Simulation summary

## MnGe (P6/mmm, no. 191)
HISS results
net moment: 1.99 μB per atom
expt.: MnGe (cubic B20 (FeSi type), P213): saturation moment per atom 1 μB (ceramic, high-field magnetisation)

## Fe2Co3Ge (P-3m1, no. 164), -3% uniaxial strain along [0001]
rev-vdW-DF2 results
net moment: 1.63 μB per atom

## MnAl (Pm-3m, no. 221), +1.6% biaxial strain in the (110) plane, other dimensions held
r²SCAN+SOC results
net moment: 1.68 μB per atom

## CaFe2Si2 (Fmmm, no. 69)
HSEsol results
net moment: 1.02 μB per atom

## LaCuSi (P-6m2, no. 187), on the lattice of LaZnSi
r²SCAN results
net moment: 0.07 μB per atom

## MnAu5 (P-62m, no. 189)
HSE results
net moment: 0.77 μB per atom

## VF2Cl2 (P2/c), at 1.5 GPa
MS1 results
net moment: 0.20 μB per atom

## CeSH (P63/mmc, no. 194)
WC results
net moment: 0.31 μB per atom

## FeIrNi (I4mm, no. 107)
MN15-L results
net moment: 1.47 μB per atom

## CaMo2O4 (I41/amd, no. 141), +3.6% uniaxial strain along [100]
SOGGA11 results
net moment: 0.00 μB per atom

## CuSiSO2 (Pmc21, no. 26)
HISS results
net moment: 0.20 μB per atom

## TiTa2V3N6 (P3m1), on the lattice of TiTa2Nb3N6
r²SCAN results
net moment: 0.08 μB per atom

## LaPdMnGe2 (I-4m2), +1% biaxial strain in the (110) plane
HSE results
net moment: 0.90 μB per atom

## Mn6Mo2W (Fmmm)
GAM results
remark: doubtful
net moment: 1.69 μB per atom

## ZnFe7N2 (I4/mmm, no. 139)
rev-vdW-DF2 results
net moment: 1.63 μB per atom

## FeTaSe3 (P21/m, no. 11)
MS-B86bl results
remark: not the ground state
net moment: 0.55 μB per atom